## ErVO4 [I41/amd]
revPBE+D3 results
elastic stiffness constant C33: 302 GPa
elastic stiffness constant C44: 46.2 GPa
elastic stiffness constant C66: 18.8 GPa
experiment: C33 = 313 GPa (Brillouin scattering), C44 = 50.1 GPa (Brillouin scattering), C66 = 17.7 GPa (Brillouin scattering)

## B2 cobalt aluminide
rev-vdW-DF2 results
elastic stiffness constant C33: 312 GPa
elastic stiffness constant C44: 144 GPa
elastic stiffness constant C66: 144 GPa

## KAl3(SO4)2(OH)6 [R-3m]
LDA results
elastic stiffness constant C33: 93.6 GPa
elastic stiffness constant C44: 56.1 GPa
elastic stiffness constant C66: 77.3 GPa

## Ag (silver)
SCAN results
elastic stiffness constant C33: 132 GPa
elastic stiffness constant C44: 46.3 GPa
elastic stiffness constant C66: 46.3 GPa
experiment: C44 = 44 GPa (fcc, single crystal)